Calculated properties

HSE06 run on Sn3TiS7Se [R3m], +2% uniaxial strain along [0001], other dimensions held finished: calculated band gap = 1.31 eV
HSE06 run on Ruddlesden-Popper Ba2ZrO4 [I4/mmm] finished: calculated band gap = 4.62 eV
PBEsol+DMFT run on Mo3W3Si2 [R32], -1% biaxial strain in the (0001) plane finished: calculated band gap = 0.00 eV
LDA (VWN) run on CaB2Te4 [I4/m] finished: calculated band gap = 0.60 eV
SOGGA run on Sn2Cu2YCa [P-3m1] finished: calculated band gap = 0.00 eV
HSE06+D3 run on SnW2S5Te [Cm] finished: calculated band gap = 0.83 eV
optB88-vdW run on TaS2 (tantalum disulfide) [Fmm2], started as Cmm2 finished: calculated band gap = 0.00 eV
r2SCAN run on NiCoRu4Ta2 [P4/mmm] finished: calculated band gap = 0.00 eV
WC run on KYO2 [P63/mmc], at 10 GPa finished: calculated band gap = 4.15 eV
HSE03 run on 9R Li [R-3m] finished: calculated band gap = 0.00 eV; vs lab value: band gap 0 eV (a metal, no gap)
LDA run on Ag3CuS2 [I41/a] finished: calculated band gap = 1.04 eV; vs lab value: Ag3CuS2 (room-temperature tetragonal, I41/amd): band gap 1.05 eV (powder, 300 K, diffuse reflectance)
HSEsol run on AlGa3NSb3 [Pmm2] finished: calculated band gap = 0.00 eV
LDA run on Ir5Lu2B4 [Fmmm] finished: calculated band gap = 0.00 eV
SCAN run on MnRu4CuGa2 [P4/mmm] finished: calculated band gap = 0.00 eV
PBEsol run on ordered NiGe0.5Si0.5 [Pmc21], +1.6% uniaxial strain along [100] finished: calculated band gap = 0.00 eV
r2SCAN+SOC run on WV2ZrN2 [P21/m] finished: calculated band gap = 0.00 eV
r2SCAN run on Zn2SnGeAsSb3 [P1] finished: calculated band gap = 0.17 eV
r2SCAN+rVV10 run on NiHfGeSi [P4/nmm] finished: calculated band gap = 0.00 eV
r2SCAN run on EuCuSF [P4/nmm], +1% uniaxial strain along [001] finished: calculated band gap = 0.23 eV
HSEsol run on Co2Ta [Fd-3m] finished: calculated band gap = 0.00 eV
HSE12 run on SnMn3 [Pm-3n] (remark: not the ground state) finished: calculated band gap = 0.00 eV; vs lab value: SnMn3 (P63/mmc): band gap 0 eV (a metal, no gap)
HSE06 run on Bi2SnMg [P4/mmm] finished: calculated band gap = 0.00 eV
r2SCAN run on CrV2Si6 [C222], +1% biaxial strain in the (100) plane finished: calculated band gap = 0.00 eV
PBEsol run on BiInK2Br6 [R3] finished: calculated band gap = 1.39 eV
r2SCAN0 run on ZnSnPb3Te5 [R3m] (remark: doubtful) finished: calculated band gap = 0.75 eV
r2SCAN run on CoTi2 [I4/mmm], +2.4% uniaxial strain along [110] finished: calculated band gap = 0.00 eV; vs lab value: unstrained CoTi2 (Fd-3m): band gap 0 eV (a metal, no gap)
HISS run on Fe2Y4Cd3 [P2/m], no spin finished: calculated band gap = 0.00 eV
PBEsol run on InCu3AuNi [P3m1] finished: calculated band gap = 0.00 eV
r2SCAN run on Cu4O3 [I41/amd], -0.75% uniaxial strain along [100] finished: calculated band gap = 0.00 eV; vs lab value: Cu4O3 (I41/amd): band gap 1.34 eV (film, UV-visible transmission)
PBEsol run on Sn6Ag2AuPd [P2] finished: calculated band gap = 0.00 eV
HSE06 run on Ga2Ag2Y [I4/mmm], on the lattice of YAg2Al2 finished: calculated band gap = 0.00 eV
HSE06 run on CuTiB [P-3m1] finished: calculated band gap = 0.00 eV